Benchmark for Rb2AgVSe4 (Fddd)

### Volume
| source | value | notes |
|---|---|---|
| r2SCAN+rVV10 | 30.12 Å³/atom | calculated |
| DFT-PBE | 32.76 Å³/atom | calculated |
| DFT-PBEsol | 29.81 Å³/atom | calculated |
| DFT-r2SCAN | 31.46 Å³/atom | calculated |
| SevenNet-0 (machine-learned potential) | 32.8 Å³/atom | calculated |
| lab | 30.71 Å³/atom | diffraction |